Relaxed structures from a DFT study of Be on Ti's site in PbTiO3 (P4mm)

They can include metastable forms and reference structures, such as a clean host or a free molecule. Learned potentials proposed many of the starting structures, and made any amorphous part.

A periodic cell (BeO36Pb12Ti11, charge -2), relaxed in r2SCAN with forces of up to 0.14 eV/Å left:
60
Lattice="7.6846 -3.8423 4.4826 3.8423 7.6846 -4.4826 -3.8423 7.6846 4.4826" pbc="T T T"
Pb 3.881 7.726 -4.361
O 3.842 5.753 -2.819
Ti 5.767 5.757 -2.313
O 1.909 1.911 -0.701
O 5.765 5.749 -0.556
O 1.89 5.764 -0.629
O 1.917 9.603 -0.581
Pb 7.598 7.757 0.01
Pb 3.921 11.431 0.003
Pb 7.684 3.861 0.098
Pb 3.832 7.647 0.14
Pb 0.002 7.651 0.088
Pb 0.022 11.554 0.081
Pb 0.124 3.761 0.231
Pb 3.729 3.741 0.271
O 7.71 1.921 1.619
O -0.003 9.606 1.638
O 5.819 -0.013 1.699
O 3.994 1.92 1.706
O 9.596 3.845 1.661
O 5.822 3.859 1.734
O 1.914 3.996 1.71
O -0.014 5.819 1.711
O 7.702 5.777 1.665
O 1.91 7.707 1.674
O 5.777 7.677 1.682
O 3.827 9.595 1.68
O 1.917 11.533 1.67
O 1.865 0.019 1.818
O 0.025 1.869 1.8
O 3.863 5.796 1.775
Ti 9.608 1.916 2.103
Ti 9.613 5.775 2.141
Ti 1.899 9.622 2.123
Ti 5.755 9.597 2.084
Ti 5.789 1.913 2.178
Ti 1.909 5.785 2.205
Ti 5.786 5.758 2.159
Be 1.436 1.43 2.488
O 5.788 9.623 3.842
O 5.828 -1.973 3.851
O 1.813 1.819 3.939
O -1.971 5.822 3.857
O 5.817 5.778 3.917
O 1.93 9.606 3.876
O 5.79 1.911 3.953
O 1.897 5.767 3.98
Pb 3.722 3.715 4.432
Pb 3.814 7.687 4.557
Pb -0.096 7.799 4.72
O 3.831 1.911 6.092
O 1.902 3.826 6.097
O 5.739 3.837 6.091
O 3.834 5.737 6.083
O 5.754 7.688 6.099
O 5.793 -0.004 6.199
O -0.017 5.786 6.213
Ti 5.741 5.743 6.503
Ti 5.765 1.935 6.581
Ti 1.933 5.762 6.574

A periodic cell (BeO36Pb12Ti11), relaxed in r2SCAN with forces of up to 0.16 eV/Å left:
60
Lattice="7.6846 -3.8423 4.4826 3.8423 7.6846 -4.4826 -3.8423 7.6846 4.4826" pbc="T T T"
O 3.874 5.845 -2.788
Ti 5.822 5.823 -2.442
O 1.943 1.985 -0.711
O 6.05 6.011 -0.684
O 1.918 5.785 -0.624
O 1.885 9.594 -0.497
Pb 3.856 11.529 0.029
Pb 7.598 3.847 0.099
Pb 0.035 7.673 0.103
Pb 3.949 7.687 0.05
Pb -0.002 11.586 0.102
Pb 0.077 0.156 0.215
Pb 3.675 3.734 0.151
Pb 0.089 3.75 0.232
Pb 7.668 7.643 0.346
O 5.732 0.014 1.539
O 2.008 0.02 1.553
O 3.876 1.855 1.572
O 1.894 7.695 1.619
O -0.007 9.608 1.618
O 3.885 9.577 1.602
O 1.966 11.561 1.622
O -0.2 1.95 1.687
O 7.639 1.894 1.714
O 9.491 3.861 1.69
O 1.956 3.975 1.658
O -0.048 5.77 1.72
O 7.617 5.795 1.651
O 3.877 5.856 1.683
O 5.821 7.69 1.747
O 5.739 3.829 1.787
Ti 1.922 9.613 2.026
Ti 9.58 1.943 2.11
Ti 1.935 5.765 2.137
Ti 5.73 1.875 2.157
Ti 5.699 5.73 2.223
Ti 9.571 5.732 2.21
Ti 5.74 9.65 2.207
Be 2.622 1.256 2.306
O 5.35 -1.579 3.798
O 1.959 9.607 3.786
O 2.518 1.345 3.852
O 5.525 1.695 3.907
O -1.931 5.788 3.901
O 1.951 5.779 3.911
O 5.71 5.761 3.979
O 5.694 9.653 3.955
Pb 0.018 7.739 4.372
Pb 3.759 3.743 4.541
Pb 3.808 7.72 4.533
O 0.003 5.76 5.936
O 5.709 3.845 6.12
O 5.774 7.725 6.113
O 5.589 0.018 6.176
O 3.805 1.944 6.218
O 1.885 3.854 6.175
O 3.784 5.798 6.21
Ti 1.848 5.849 6.529
Ti 5.711 5.798 6.497
Ti 5.747 1.975 6.627

A periodic cell (BeO36Pb12Ti11, charge -1, atomic moments summing to 0.9 μB), relaxed in r2SCAN with forces of up to 0.17 eV/Å left:
60
Lattice="7.6846 -3.8423 4.4826 3.8423 7.6846 -4.4826 -3.8423 7.6846 4.4826" pbc="T T T"
O 3.855 5.814 -2.808
Ti 5.785 5.801 -2.405
O 1.916 1.964 -0.712
O 1.912 5.768 -0.629
O 5.887 5.871 -0.643
O 1.896 9.602 -0.525
Pb 3.935 7.72 0.025
Pb 3.85 11.527 0.031
Pb 7.641 3.86 0.086
Pb 0.017 7.663 0.087
Pb -0.005 11.574 0.087
Pb 0.058 0.153 0.2
Pb 0.099 3.743 0.24
Pb 3.695 3.755 0.18
Pb 7.66 7.695 0.245
O 5.74 0.002 1.619
O 1.899 7.708 1.614
O -0.01 9.62 1.607
O 3.865 9.599 1.605
O 1.94 11.551 1.615
O 1.989 0.021 1.657
O -0.167 1.928 1.69
O 3.848 1.863 1.669
O 7.647 1.902 1.685
O 5.724 3.829 1.738
O 9.519 3.847 1.687
O 1.941 3.98 1.672
O -0.031 5.796 1.705
O 3.867 5.839 1.677
O 7.631 5.764 1.664
O 5.788 7.698 1.736
Ti 1.912 9.611 2.041
Ti 9.585 1.936 2.106
Ti 1.937 5.784 2.131
Ti 5.741 1.893 2.16
Ti 5.722 5.749 2.181
Ti 9.579 5.756 2.183
Ti 5.751 9.631 2.166
Be 2.5 1.359 2.352
O 5.626 -1.881 3.818
O 1.928 9.598 3.803
O 2.267 1.593 3.873
O 5.652 1.841 3.918
O -1.906 5.814 3.904
O 1.933 5.802 3.908
O 5.746 5.771 3.936
O 5.708 9.66 3.914
Pb 3.759 3.738 4.488
Pb -0.007 7.717 4.487
Pb 3.801 7.708 4.54
O -0.001 5.745 6.029
O 1.901 3.834 6.094
O 5.734 3.851 6.109
O 3.81 5.784 6.134
O 5.763 7.716 6.092
O 5.665 0.028 6.218
O 3.823 1.957 6.206
Ti 1.899 5.781 6.541
Ti 5.724 5.777 6.496
Ti 5.758 1.969 6.627

A periodic cell (BeO69Pb23Ti22, charge -2), relaxed in r2SCAN:
115
Lattice="-11.5269 3.8423 0 0 -11.5269 4.4826 -3.8423 7.6846 8.9651" pbc="T T T"
Pb -11.493 3.877 0.148
O -3.849 -1.926 1.678
O -9.611 0.011 1.681
O -5.774 -0.003 1.679
O -1.925 -0.017 1.693
O -11.537 1.906 1.693
O -7.698 1.937 1.729
O -3.828 1.887 1.694
O -9.656 3.864 1.824
Ti -9.611 -1.913 2.121
Ti -5.77 -1.925 2.145
Ti -1.929 -1.928 2.147
Ti -9.618 1.938 2.175
Ti -5.755 1.92 2.154
Ti -1.905 1.903 2.179
O -9.612 -5.776 3.821
O -5.729 -5.794 3.879
O -1.923 -5.763 3.903
O -9.628 -1.89 3.871
O -5.749 -1.906 3.896
O -1.942 -1.939 3.902
O -9.632 1.909 3.931
O -5.743 1.9 3.907
O -1.929 1.898 3.938
O -9.716 5.658 3.951
Pb -7.804 3.933 4.506
Pb -3.828 -7.705 4.601
Pb -3.861 -3.849 4.605
Pb -11.54 -0.023 4.609
Pb -7.681 -0.011 4.6
Pb -3.85 -0.001 4.61
Pb -11.541 3.835 4.645
Pb -3.849 3.848 4.606
Pb -7.759 -7.558 4.723
Pb -11.393 -3.935 4.72
Pb -7.775 -3.944 4.737
O -3.812 -5.787 6.139
O -9.609 0.015 6.149
O -7.708 5.753 6.138
O -5.703 -7.711 6.197
O -1.897 -7.718 6.204
O -7.525 -5.766 6.177
O -5.705 -3.827 6.22
O -1.95 -3.839 6.185
O -9.598 -3.697 6.171
O -11.54 -1.876 6.198
O -7.664 -1.873 6.209
O -3.837 -1.9 6.177
O -5.749 0.014 6.164
O -11.542 1.904 6.213
O -7.695 1.918 6.167
O -3.852 1.93 6.178
O -13.465 3.843 6.22
O -9.623 3.822 6.195
O -5.768 3.847 6.164
O -11.554 5.754 6.203
O -13.456 7.682 6.188
O -11.503 -5.826 6.304
Ti -1.915 -5.776 6.627
Ti -5.761 -1.914 6.636
Ti -9.601 1.907 6.631
Ti -5.79 1.944 6.608
Ti -9.627 5.749 6.607
Ti -13.47 5.779 6.646
Ti -5.77 5.765 6.589
Ti -5.74 -5.772 6.659
Ti -9.603 -1.912 6.658
Ti -1.93 -1.926 6.653
Be -10.09 -6.255 6.984
O -5.76 -5.778 8.439
O -13.467 -1.924 8.382
O -9.607 -1.932 8.438
O -5.758 -1.902 8.393
O -13.463 1.914 8.414
O -9.593 1.903 8.391
O -5.782 1.931 8.369
O -13.467 5.783 8.406
O -9.609 5.764 8.365
O -5.779 5.764 8.352
O -13.462 9.619 8.38
Pb -11.439 -3.962 8.995
Pb -7.807 -3.959 8.957
Pb -3.873 -3.861 9.062
Pb -11.524 -0.044 9.073
Pb -7.682 -0.035 9.078
Pb -3.865 0.003 9.072
Pb -11.521 3.846 9.077
Pb -7.682 3.833 9.07
Pb -3.85 3.86 9.072
Pb -11.531 7.727 9.083
Pb -7.676 7.687 9.067
O -3.84 -5.764 10.649
O -9.618 -3.863 10.622
O -5.778 -3.855 10.624
O -7.691 -1.935 10.648
O -3.856 -1.931 10.62
O -13.451 -0.013 10.62
O -9.602 -0.008 10.645
O -11.522 1.914 10.626
O -7.683 1.918 10.644
O -3.853 1.927 10.638
O -13.456 3.846 10.623
O -9.607 3.839 10.643
O -5.774 3.836 10.648
O -11.529 5.767 10.64
O -11.526 -1.925 10.658
O -5.771 -0.008 10.653
Ti -13.452 1.912 11.033
Ti -5.781 -1.952 11.087
Ti -13.432 -1.929 11.1
Ti -9.609 -1.93 11.092
Ti -9.604 1.908 11.095
Ti -5.765 1.908 11.117
O -9.595 -1.952 12.849
O -5.752 -1.973 12.848

A periodic cell (BeO69Pb23Ti22), relaxed in r2SCAN:
115
Lattice="-11.5269 3.8423 0 0 -11.5269 4.4826 -3.8423 7.6846 8.9651" pbc="T T T"
O -7.674 1.922 1.52
O -9.502 3.819 1.59
O -3.855 -1.945 1.713
O -9.586 0.021 1.699
O -3.901 1.944 1.727
O -5.785 0.028 1.762
O -2.004 -0.009 1.758
O -11.489 1.969 1.788
Ti -9.605 -1.902 2.149
Ti -9.547 1.965 2.112
Ti -5.832 1.991 2.085
Ti -5.776 -1.901 2.165
Ti -1.917 -1.898 2.173
Ti -1.944 1.918 2.226
O -9.63 -5.753 3.802
O -6.103 2.274 3.848
O -5.751 -5.752 3.865
O -1.908 -5.714 3.91
O -9.605 -1.872 3.9
O -5.768 -1.924 3.921
O -1.965 -1.901 3.935
O -9.339 2.131 3.872
O -8.985 5.146 3.872
O -1.945 1.913 4.005
Pb -7.682 -7.672 4.391
Pb -11.421 3.855 4.534
Pb -3.85 3.853 4.54
Pb -3.796 -7.697 4.565
Pb -3.894 -3.864 4.588
Pb -11.569 -0.069 4.607
Pb -3.802 -0.054 4.58
Pb -7.702 -0.016 4.578
Pb -11.46 -7.539 4.706
Pb -7.833 -3.922 4.682
Pb -11.414 -3.971 4.784
Pb -7.653 3.795 4.845
O -5.761 -7.693 5.998
O -7.665 -5.86 6.066
O -3.865 -1.916 6.144
O -9.593 0.051 6.148
O -3.862 1.978 6.149
O -13.488 3.841 6.133
O -5.832 3.85 6.142
O -11.476 5.72 6.121
O -13.411 7.68 6.094
O -1.966 -7.669 6.23
O -11.684 -5.79 6.229
O -3.865 -5.754 6.187
O -5.816 -3.869 6.234
O -1.938 -3.826 6.164
O -9.587 -3.697 6.222
O -11.546 -1.849 6.216
O -7.677 -1.837 6.208
O -5.759 0.036 6.167
O -11.522 1.97 6.169
O -7.681 1.976 6.159
O -9.548 3.831 6.227
O -7.663 5.728 6.232
Ti -13.427 5.761 6.54
Ti -5.8 -5.816 6.576
Ti -1.937 -5.773 6.633
Ti -5.792 -1.935 6.617
Ti -1.936 -1.921 6.598
Ti -9.599 -1.912 6.677
Ti -9.647 1.895 6.667
Ti -5.715 1.89 6.651
Ti -9.594 5.766 6.67
Ti -5.727 5.809 6.67
Be -8.891 -6.475 6.812
O -5.953 -6.001 8.337
O -13.435 5.781 8.299
O -13.449 9.569 8.327
O -13.449 -1.942 8.397
O -5.756 -1.92 8.372
O -13.487 1.915 8.362
O -9.618 1.884 8.421
O -5.728 1.92 8.4
O -9.627 5.799 8.419
O -5.723 5.782 8.418
O -9.608 -1.897 8.457
Pb -7.697 -3.955 8.997
Pb -11.536 -3.821 9.025
Pb -3.832 -3.813 9.048
Pb -11.53 7.676 9.035
Pb -11.509 -0.014 9.056
Pb -7.671 -0.017 9.073
Pb -3.84 0.031 9.059
Pb -11.528 3.865 9.078
Pb -7.666 3.868 9.115
Pb -3.819 3.894 9.101
Pb -7.683 7.722 9.125
O -3.857 -5.82 10.625
O -9.584 -3.899 10.577
O -5.769 -3.872 10.601
O -11.518 -1.948 10.608
O -7.672 -1.945 10.595
O -3.856 -1.942 10.583
O -13.466 -0.02 10.601
O -11.532 1.906 10.622
O -3.832 1.942 10.645
O -13.457 3.856 10.612
O -9.619 3.851 10.636
O -11.537 5.764 10.646
O -9.596 -0.007 10.654
O -5.761 0.003 10.661
O -7.668 1.939 10.653
O -5.739 3.861 10.664
Ti -9.576 -1.941 11.032
Ti -13.457 1.934 11.02
Ti -13.45 -1.933 11.056
Ti -5.774 -1.925 11.071
Ti -9.597 1.938 11.074
Ti -5.746 1.929 11.117
O -9.569 -1.977 12.789
O -5.813 -1.96 12.82

A periodic cell (BeO69Pb23Ti22, charge -1, atomic moments summing to 0.9 μB), relaxed in r2SCAN:
115
Lattice="-11.5269 3.8423 0 0 -11.5269 4.4826 -3.8423 7.6846 8.9651" pbc="T T T"
Pb -11.442 3.965 0.222
O -7.659 1.891 1.638
O -3.84 -1.965 1.685
O -9.587 -0.002 1.674
O -5.75 -0.02 1.688
O -1.972 -0.027 1.73
O -11.493 1.936 1.734
O -3.859 1.907 1.658
O -9.516 3.828 1.705
Ti -9.595 -1.921 2.13
Ti -5.76 -1.939 2.143
Ti -1.909 -1.924 2.148
Ti -9.565 1.932 2.142
Ti -5.757 1.91 2.125
Ti -1.927 1.911 2.187
O -9.604 -5.773 3.807
O -5.768 -5.793 3.884
O -1.918 -5.753 3.9
O -9.588 -1.898 3.879
O -5.748 -1.925 3.898
O -1.934 -1.939 3.906
O -5.776 1.946 3.891
O -9.51 1.976 3.903
O -9.293 5.445 3.893
O -1.929 1.91 3.967
Pb -7.677 -7.691 4.54
Pb -11.428 3.886 4.511
Pb -3.808 -7.707 4.578
Pb -3.868 -3.864 4.593
Pb -11.533 -0.034 4.599
Pb -7.669 -0.028 4.587
Pb -3.823 -0.019 4.589
Pb -3.831 3.83 4.57
Pb -11.414 -3.963 4.747
Pb -7.812 -3.935 4.694
Pb -7.691 3.854 4.704
O -5.744 -7.712 6.122
O -1.929 -3.842 6.149
O -3.84 -1.935 6.146
O -9.597 0.019 6.134
O -13.448 3.831 6.145
O -11.486 5.733 6.119
O -13.404 7.674 6.117
O -1.963 -7.681 6.203
O -11.665 -5.786 6.191
O -7.68 -5.849 6.185
O -3.852 -5.76 6.165
O -5.791 -3.87 6.2
O -9.588 -3.71 6.184
O -11.536 -1.876 6.197
O -7.661 -1.864 6.198
O -5.728 0.004 6.163
O -11.514 1.925 6.155
O -7.665 1.914 6.181
O -3.831 1.933 6.158
O -9.574 3.82 6.205
O -5.751 3.837 6.178
O -7.655 5.738 6.217
Ti -5.775 -5.804 6.61
Ti -1.92 -5.774 6.614
Ti -5.763 -1.938 6.613
Ti -1.91 -1.923 6.593
Ti -9.609 1.895 6.627
Ti -5.738 1.906 6.627
Ti -13.426 5.749 6.564
Ti -9.585 5.745 6.628
Ti -5.726 5.773 6.649
Ti -9.594 -1.921 6.654
Be -9.032 -6.343 6.866
O -13.422 5.763 8.323
O -13.409 9.586 8.345
O -5.815 -5.849 8.375
O -13.433 -1.94 8.376
O -9.6 -1.919 8.434
O -5.739 -1.927 8.37
O -13.451 1.91 8.356
O -9.599 1.881 8.386
O -5.74 1.908 8.382
O -9.611 5.762 8.382
O -5.732 5.759 8.402
Pb -7.736 -3.962 8.978
Pb -11.499 -3.869 9.02
Pb -11.506 -0.024 9.041
Pb -3.845 -3.855 9.055
Pb -7.665 -0.029 9.064
Pb -3.839 0.007 9.056
Pb -11.517 3.841 9.059
Pb -7.665 3.83 9.092
Pb -3.821 3.869 9.085
Pb -11.509 7.677 9.052
Pb -7.655 7.68 9.079
O -3.823 -5.794 10.638
O -9.584 -3.89 10.589
O -5.751 -3.874 10.614
O -11.509 -1.955 10.596
O -7.671 -1.944 10.61
O -3.838 -1.944 10.591
O -13.436 -0.022 10.599
O -9.594 -0.016 10.64
O -5.752 -0.011 10.641
O -11.515 1.903 10.61
O -3.828 1.919 10.636
O -13.438 3.841 10.607
O -9.604 3.824 10.638
O -5.737 3.833 10.643
O -11.519 5.753 10.634
O -7.671 1.915 10.651
Ti -9.579 -1.947 11.044
Ti -13.441 1.913 11.023
Ti -13.425 -1.934 11.069
Ti -5.765 -1.948 11.066
Ti -9.601 1.905 11.092
Ti -5.743 1.905 11.112
O -9.592 -1.966 12.801
O -5.789 -1.966 12.817

A periodic cell (BeO36Pb12Ti11, charge -2), relaxed in r2SCAN with forces of up to 0.32 eV/Å left:
60
Lattice="7.6846 -3.8423 4.4826 3.8423 7.6846 -4.4826 -3.8423 7.6846 4.4826" pbc="T T T"
O 3.848 5.757 -2.802
Ti 5.779 5.792 -2.325
O 1.924 1.913 -0.713
O 1.908 5.72 -0.614
O 5.784 5.781 -0.562
O 1.96 9.616 -0.582
Pb 7.615 7.744 0.037
Pb 3.918 7.75 0.038
Pb 3.914 11.454 0.023
Pb 7.684 3.858 0.125
Pb 0.033 7.654 0.085
Pb 0.035 11.564 0.09
Pb 0.089 0.083 0.199
Pb 0.098 3.75 0.204
Pb 3.739 3.762 0.213
O 0.003 9.608 1.613
O 5.762 0.005 1.686
O 7.676 1.918 1.662
O 5.766 3.838 1.702
O 9.599 3.842 1.693
O 0.007 5.776 1.67
O 3.851 5.768 1.706
O 7.692 5.755 1.682
O 1.917 7.694 1.661
O 5.764 7.688 1.671
O 3.841 9.605 1.672
O 1.919 11.533 1.67
O 1.92 0.023 1.769
O 0.037 1.913 1.758
O 3.812 1.917 1.767
O 1.919 3.848 1.75
Ti 9.598 1.91 2.113
Ti 5.777 5.764 2.137
Ti 9.659 5.78 2.134
Ti 1.905 9.614 2.113
Ti 5.767 9.614 2.117
Ti 5.705 1.917 2.16
Ti 1.937 5.743 2.15
Be 1.901 1.845 2.361
O 5.8 -1.941 3.882
O 1.92 1.913 3.931
O 5.737 1.918 3.918
O -1.922 5.812 3.863
O 1.926 5.755 3.913
O 5.788 5.785 3.893
O 1.9 9.602 3.874
O 5.756 9.608 3.871
Pb 3.714 3.723 4.452
Pb 3.805 7.701 4.565
Pb -0.102 7.763 4.682
O 3.841 1.919 6.144
O 1.915 3.844 6.14
O 5.766 3.836 6.099
O 3.827 5.771 6.112
O 5.763 7.692 6.095
O 5.767 0.006 6.191
O 0.003 5.763 6.193
Ti 5.74 5.744 6.492
Ti 5.774 1.934 6.586
Ti 1.926 5.768 6.608

A periodic cell (BeO36Pb12Ti11), relaxed in HSE06 with forces of up to 0.11 eV/Å left:
60
Lattice="7.6846 -3.8423 4.4826 3.8423 7.6846 -4.4826 -3.8423 7.6846 4.4826" pbc="T T T"
O 3.866 5.843 -2.797
Ti 5.805 5.801 -2.419
O 1.939 1.981 -0.721
O 1.919 5.806 -0.66
O 5.987 5.938 -0.704
O 1.88 9.597 -0.54
Pb 7.596 3.839 0.12
Pb 0.026 7.697 0.114
Pb 3.949 7.683 0.088
Pb -0.004 11.58 0.125
Pb 3.849 11.553 0.071
Pb 0.092 0.147 0.24
Pb 3.675 3.73 0.183
Pb 0.085 3.771 0.244
Pb 7.666 7.634 0.416
O 2.022 -0.01 1.544
O 5.731 0.007 1.552
O 3.897 1.844 1.562
O 1.944 4.025 1.626
O 7.604 5.802 1.631
O 1.894 7.704 1.592
O -0.014 9.617 1.617
O 3.892 9.581 1.598
O 1.957 11.554 1.61
O 7.639 1.894 1.7
O -0.233 1.964 1.669
O 9.482 3.86 1.686
O -0.061 5.778 1.706
O 3.875 5.869 1.68
O 5.731 3.839 1.768
O 5.829 7.693 1.752
Ti 1.923 9.614 2.019
Ti 9.58 1.947 2.114
Ti 1.926 5.787 2.125
Ti 5.744 1.888 2.171
Ti 5.679 5.724 2.218
Ti 9.567 5.714 2.201
Ti 5.742 9.662 2.222
Be 2.712 1.162 2.31
O 1.96 9.6 3.738
O 5.323 -1.562 3.79
O 2.617 1.236 3.839
O 5.592 1.761 3.881
O -1.92 5.787 3.857
O 1.94 5.788 3.866
O 5.697 5.753 3.939
O 5.691 9.656 3.932
Pb 0.035 7.715 4.382
Pb 3.777 3.785 4.615
Pb 3.801 7.705 4.573
O 0.002 5.753 5.953
O 5.706 3.858 6.127
O 5.771 7.723 6.122
O 5.568 0.024 6.154
O 3.802 1.956 6.223
O 1.88 3.86 6.191
O 3.779 5.797 6.217
Ti 5.708 5.807 6.53
Ti 5.747 1.995 6.623
Ti 1.828 5.864 6.569

A periodic cell (BeO36Pb12Ti11, charge -1, net moment 1 μB), relaxed in HSE06 with forces of up to 0.20 eV/Å left:
60
Lattice="7.6846 -3.8423 4.4826 3.8423 7.6846 -4.4826 -3.8423 7.6846 4.4826" pbc="T T T"
O 3.851 5.818 -2.808
Ti 5.782 5.786 -2.388
O 1.913 1.961 -0.722
O 1.92 5.797 -0.662
O 5.854 5.838 -0.67
O 1.881 9.608 -0.569
Pb 7.632 3.859 0.115
Pb 0.009 7.681 0.105
Pb 3.921 7.719 0.065
Pb 3.842 11.54 0.069
Pb -0.007 11.572 0.117
Pb 0.064 0.15 0.229
Pb 3.699 3.754 0.207
Pb 0.082 3.759 0.256
Pb 7.639 7.729 0.315
O 2.009 -0.005 1.642
O 5.747 -0.006 1.625
O 3.871 1.849 1.647
O 1.935 4.027 1.642
O 7.616 5.777 1.636
O 1.901 7.716 1.598
O -0.014 9.623 1.611
O 3.864 9.604 1.604
O 1.935 11.547 1.605
O -0.209 1.943 1.67
O 7.645 1.902 1.683
O 5.72 3.831 1.736
O 9.505 3.848 1.685
O -0.037 5.804 1.704
O 3.867 5.851 1.676
O 5.79 7.703 1.74
Ti 1.909 9.616 2.046
Ti 9.583 1.942 2.111
Ti 1.929 5.799 2.132
Ti 5.75 1.891 2.169
Ti 5.711 5.743 2.173
Ti 9.564 5.754 2.172
Ti 5.743 9.642 2.171
Be 2.574 1.288 2.357
O 5.638 -1.902 3.793
O 1.932 9.597 3.764
O 2.338 1.527 3.861
O 5.67 1.861 3.886
O -1.901 5.801 3.864
O 1.933 5.801 3.874
O 5.737 5.764 3.893
O 5.702 9.668 3.883
Pb 3.776 3.761 4.545
Pb 0.014 7.694 4.508
Pb 3.802 7.7 4.585
O 0.001 5.731 6.038
O 1.902 3.83 6.091
O 5.732 3.857 6.118
O 3.817 5.776 6.136
O 5.761 7.716 6.103
O 5.645 0.037 6.19
O 3.821 1.96 6.21
Ti 5.726 5.782 6.526
Ti 5.763 1.978 6.626
Ti 1.897 5.78 6.565

A periodic cell (BeO36Pb12Ti11, charge -2), relaxed in HSE06 with forces of up to 0.32 eV/Å left:
60
Lattice="7.6846 -3.8423 4.4826 3.8423 7.6846 -4.4826 -3.8423 7.6846 4.4826" pbc="T T T"
Pb 3.873 7.718 -4.322
O 3.841 5.748 -2.821
Ti 5.773 5.744 -2.314
O 1.902 1.91 -0.716
O 1.893 5.773 -0.666
O 5.771 5.746 -0.595
O 1.91 9.603 -0.608
Pb 7.586 7.766 0.034
Pb 3.933 11.418 0.024
Pb 7.685 3.868 0.132
Pb -0.01 7.657 0.125
Pb 0.017 11.547 0.12
Pb 3.843 7.654 0.167
Pb 0.122 3.77 0.271
Pb 3.741 3.753 0.299
O 7.717 1.919 1.609
O -0.008 9.604 1.643
O 5.825 -0.015 1.697
O 4.041 1.926 1.688
O 9.594 3.845 1.658
O 5.832 3.863 1.738
O 1.918 4.041 1.692
O -0.016 5.824 1.713
O 7.699 5.779 1.662
O 1.912 7.712 1.665
O 5.78 7.676 1.679
O 3.827 9.597 1.673
O 1.913 11.527 1.662
O 1.852 0.004 1.812
O 0.007 1.857 1.799
O 3.871 5.807 1.776
Ti 9.61 1.915 2.106
Ti 1.899 9.623 2.125
Ti 5.751 9.595 2.088
Ti 5.813 1.913 2.178
Ti 1.912 5.807 2.205
Ti 5.788 5.757 2.167
Ti 9.598 5.777 2.153
Be 1.403 1.401 2.509
O 5.822 -1.976 3.815
O -1.979 5.813 3.82
O 1.939 9.608 3.837
O 5.788 9.623 3.804
O 1.797 1.807 3.926
O 5.794 1.912 3.918
O 1.899 5.769 3.944
O 5.817 5.778 3.887
Pb 3.729 3.725 4.467
Pb 3.818 7.672 4.59
Pb -0.09 7.799 4.758
O 3.827 1.912 6.08
O 1.904 3.823 6.083
O 5.738 3.835 6.095
O 3.832 5.735 6.087
O 5.751 7.684 6.102
O 5.794 -0.008 6.2
O -0.016 5.79 6.211
Ti 5.734 5.738 6.527
Ti 5.764 1.931 6.585
Ti 1.929 5.761 6.578

A periodic cell (BeO36Pb12Ti11, charge -1, net moment 1 μB), relaxed in HSE06 with forces of up to 0.28 eV/Å left:
60
Lattice="7.6846 -3.8423 4.4826 3.8423 7.6846 -4.4826 -3.8423 7.6846 4.4826" pbc="T T T"
Pb 3.84 7.69 -4.433
O 3.835 5.737 -2.863
Ti 5.741 5.768 -2.324
O 1.919 1.919 -0.709
O 1.977 5.861 -0.66
O 5.71 5.831 -0.605
O 5.359 9.197 -0.591
O 1.984 9.571 -0.633
Pb 7.661 3.851 0.148
Pb 0.022 7.656 0.104
Pb 7.637 7.722 0.078
Pb 3.869 11.495 0.079
Pb 0.012 11.553 0.116
Pb 3.739 3.748 0.318
Pb 0.137 3.766 0.251
Pb 3.892 7.695 0.314
O 7.713 1.935 1.645
O 9.586 3.848 1.619
O 1.963 7.731 1.624
O 1.82 -0.032 1.689
O 5.831 -0.009 1.724
O -0.017 1.838 1.672
O 4.029 1.911 1.723
O 1.92 4.043 1.727
O 3.875 5.85 1.735
O 7.692 5.792 1.676
O -0.001 5.858 1.715
O 5.775 7.69 1.734
O 0.006 9.592 1.651
O 3.838 9.605 1.719
O 1.921 11.532 1.658
O 5.809 3.876 1.758
Ti 9.627 1.942 2.109
Ti 9.616 5.759 2.128
Ti 1.898 9.645 2.141
Ti 5.766 9.621 2.143
Ti 5.798 1.914 2.218
Ti 1.895 5.804 2.214
Ti 5.799 5.755 2.187
Be 1.28 1.279 2.392
O 5.789 -1.956 3.818
O -1.967 5.768 3.798
O 5.788 5.754 3.91
O 1.924 9.61 3.852
O 5.8 9.646 3.858
O 5.802 1.918 3.957
O 1.905 5.809 3.951
Pb 3.844 3.85 4.572
Pb 3.805 7.698 4.617
Pb -0.087 7.817 4.739
O 3.815 1.911 6.091
O 1.903 3.821 6.1
O 5.721 3.845 6.093
O 3.835 5.729 6.095
O 5.754 7.691 6.13
O 5.807 -0.012 6.173
O -0.03 5.786 6.206
Ti 5.76 5.768 6.536
Ti 5.772 1.923 6.563
Ti 1.907 5.777 6.584

A periodic cell (BeO36Pb12Ti11), relaxed in DD-RSH-CAM with forces of up to 0.19 eV/Å left:
60
Lattice="7.6846 -3.8423 4.4826 3.8423 7.6846 -4.4826 -3.8423 7.6846 4.4826" pbc="T T T"
O 3.871 5.838 -2.804
Ti 5.804 5.787 -2.414
O 1.942 1.983 -0.736
O 1.922 5.817 -0.684
O 5.973 5.909 -0.713
O 1.869 9.594 -0.555
Pb 7.585 3.828 0.126
Pb 0.016 7.699 0.117
Pb 3.946 7.676 0.103
Pb -0.013 11.582 0.134
Pb 3.857 11.561 0.086
Pb 3.659 3.712 0.204
Pb 0.111 0.159 0.274
Pb 0.084 3.778 0.262
Pb 7.672 7.624 0.435
O 2.045 -0.032 1.558
O 5.739 0.004 1.568
O 3.913 1.826 1.579
O 1.934 4.066 1.607
O 7.596 5.806 1.623
O 1.893 7.713 1.577
O -0.015 9.616 1.608
O 3.893 9.582 1.602
O 1.958 11.551 1.594
O 7.64 1.899 1.69
O -0.27 1.969 1.655
O 9.475 3.859 1.69
O -0.068 5.796 1.706
O 3.868 5.88 1.691
O 5.835 7.692 1.745
O 5.735 3.838 1.772
Ti 1.923 9.619 2.008
Ti 9.584 1.949 2.102
Ti 1.917 5.814 2.122
Ti 5.755 1.892 2.178
Ti 5.671 5.724 2.209
Ti 9.545 5.709 2.196
Ti 5.742 9.664 2.218
Be 2.761 1.11 2.322
O 1.957 9.589 3.714
O 5.308 -1.555 3.792
O 2.666 1.177 3.836
O -1.908 5.786 3.838
O 5.617 1.784 3.875
O 1.919 5.813 3.853
O 5.695 5.752 3.919
O 5.691 9.654 3.918
Pb 0.05 7.709 4.391
Pb 3.798 7.708 4.591
Pb 3.78 3.807 4.65
O 0.008 5.748 5.964
O 5.552 0.028 6.147
O 5.696 3.864 6.133
O 5.768 7.721 6.117
O 3.797 1.956 6.219
O 1.881 3.867 6.207
O 3.776 5.797 6.208
Ti 5.712 5.812 6.525
Ti 5.742 1.995 6.615
Ti 1.82 5.871 6.585
